Simulation summary

Calculations on COSc₂ [P6̄m2, #187] with MACE-MPA-0 (machine-learned potential) yield a formation energy of -1.87 eV/atom.
Calculations on NiSe (nickel monoselenide) [Fm3̄m, #225] with GGA-PBE yield a volume of 15.7 Å³/atom. When NiSe (P63/mmc) is measured, the volume is 15.51 Å³/atom (diffraction).
With SevenNet-l3i5 (machine-learned potential), we obtain for SnSi2Ge3 [Imm2] (-3% uniaxial strain along [010]) (remark: without LO-TO splitting) a highest zone-center phonon of 354 cm-1.
Calculations on Cl₆CsLiPb₂ [P4/mmm, #123] (at 3 GPa) with PBEsol0 yield a calculated smallest direct gap of 3.565 eV.
With r2SCAN meta-GGA, we obtain for scheelite strontium tungsten oxide a volume of 14.7 Å³/atom.
With GGA-PBEsol, we obtain for ordered W₀.₇₅Mo₀.₂₅O₃ [P4/mmm, #123] (-0.5% biaxial strain in the (001) plane) an energy relative to the unstrained cell of 1.809 meV/atom and a mean in-plane stress, positive in tension of -3.490 GPa.
Calculations on ordered Cd₀.₅Zn₀.₅O [R3m, #160] with GGA-PBE (remark: doubtful: the gap is so narrow that the bands may be crossed or inverted) yield a calculated smallest direct gap of 0.026 eV.
Calculations on ordered Ga₀.₈Al₀.₂P [R3m, #160] (-2.25% biaxial strain in the (0001) plane, other dimensions held) with DFT-LDA yield a mean distance to the nearest neighbour of 2.301 Å, a shortest distance from Ga to its first shell of neighbours of 2.299 Å and a longest distance from Ga to its first shell of neighbours of 2.318 Å.